First-principles data

Task: estimate the r²SCAN result for OsGe2 (C2/m).
Answer: atomic volume 16 Å³ per atom

Task: estimate the r²SCAN result for As1 Be1 Cs1 O4 (Pna21).
Answer: atomic volume 15 Å³ per atom
Experiment gives As1 Be1 Cs1 O4 (Pna21) a volume of 15.20 Å³/atom (293 K, diffraction).

Q: What does r²SCAN give for B2 Ni13 Y3 (P6/mmm)?
A: The atomic volume is 13 Å³ per atom.

Q: What does r²SCAN give for Ga1 Ge2 Na4 O12 P1 Ti1 (Cc)?
A: The atomic volume is 12 Å³ per atom.